Simulation summary

Crystal	Space group	Functional	Remark	Calculated Eg [eV]	experiment
MgBe2O3	Cc	HSE06	-	7.2	-
orthorhombic LaPtAu	Imm2	r2SCAN+rVV10	-	0.0	-
monoclinic Na3YCl6	-	r2SCAN	-	5.8	-
triclinic Lu2BiOF7	P1	HSE06	-	6.4	-
orthorhombic CsOH	Pnma	HSE06	-	5.5	-
RbSbO2F2	P4/mbm	HSE06	-	4.0	-
tetragonal SrZnCl4	I41/a	HSE06	-	6.0	-
monoclinic Ba2LaBiO6	C2/m	HSE06	-	3.5	optical gap = 1.77 eV (monoclinic double perovskite, powder, diffuse reflectance)
NaLiMn2Cl6	P21212	HSE06	-	5.3	-
orthorhombic MnNBr	Pmmn	r2SCAN+rVV10	-	0.0	-
WOCl4	I4	r2SCAN+rVV10	-	2.1	-
monoclinic Ho5Tl3	C2/m	r2SCAN	4f levels left out	0.0	-
Cs3SbTe4	I-43m	HSE06	-	1.6	-
Rb2Mn4AuAs3	P4/mmm	r2SCAN+rVV10	-	0.6	-
hexagonal KCuZr(CN2)3	P63	r2SCANh	-	2.5	-
tetragonal TlInTe2	I4/mcm	HSE06	-	0.9	band gap = 0.86 eV (indirect)
S2Br2	Aea2	HSE06	-	2.6	-
tetragonal KBaGaTe5	I4/mcm	HSE06	-	1.0	-
monoclinic La(SeO4)Br	Pc	HSE06	-	4.2	-
trigonal LuY2P3	P-3m1	PBE	-	0.0	-
NaMnMoN3	Cc	HSE06	-	2.4	-
RbPd2F5	Imma	HSE06	-	2.5	-
tetragonal NaMn2PO	P4mm	r2SCAN	-	0.3	-
cubic IrAsSe	P213	PBE	-	1.4	-
Li5AlS4	Pmmn	DD-r2SCANH	-	5.8	-
tetragonal Rb2LuAuBr6	I4/mmm	HSE06	-	2.7	-
cubic Ba2HgGe	Fm-3m	HSE06	-	0.0	-
cubic Sc2CoNi3Sn2	Pn-3m	PBEsol	-	0.0	-
tetragonal ZnTiN2	I-42d	r2SCAN	-	2.0	-
hexagonal La(CO3)F	P-62m	r2SCAN	-	4.8	-
1T-NbS2	P-3m1	r2SCAN+rVV10	-	0.0	NbS2 (P63/mmc): band gap = 0 eV (a metal, no gap)
orthorhombic KCuZrS3	Cmcm	HSEsol	-	1.4	band gap = 1.4 eV (powder, diffuse reflectance)